r²SCAN+rVV10 predicts that PbSnS$_{2}$ (P2$_{1}$) has a mean atomic volume of 26 Å³/atom. DFT-PBE gives Ni2TiAl (Fm-3m) a mean atomic volume of 13 Å³/atom. DFT-r2SCAN predicts that Cs$_{2}$SnH$_{2}$Cl$_{4}$ (C2/m) has a mean atomic volume of 30 Å³/atom. DFT-r2SCAN gives BaPd3Al2 (P6/mmm) a mean atomic volume of 19 Å³/atom. DFT-r2SCAN gives Ba$_{3}$CaPt (R3m) a mean atomic volume of 50 Å³/atom. r²SCAN+D4 gives HgP$_{2}$ (P$\bar{3}$m1) a mean atomic volume of 23 Å³/atom. r²SCAN+rVV10 predicts that Tl$_{2}$TeBr$_{6}$ (P4/mnc) has a mean atomic volume of 32 Å³/atom. Experimentally, it has a volume of 33.10 Å³/atom (diffraction). r²SCAN+rVV10 predicts that In$_{5}$Sb (C2/m) has a mean atomic volume of 26 Å³/atom. DFT-PBEsol gives Li$_{2}$CdGe (F$\bar{4}$3m) a mean atomic volume of 16 Å³/atom. DFT-r2SCAN gives ZrSnO4 (Pca21) a mean atomic volume of 12 Å³/atom. DFT-r2SCAN gives HoCuAs$_{2}$ (P4/nmm) a mean atomic volume of 18 Å³/atom. Measurements on it find a volume of 18.34 Å³/atom (diffraction). DFT-r2SCAN gives Li$_{2}$OsGa$_{2}$ (R$\bar{3}$m) a mean atomic volume of 14 Å³/atom.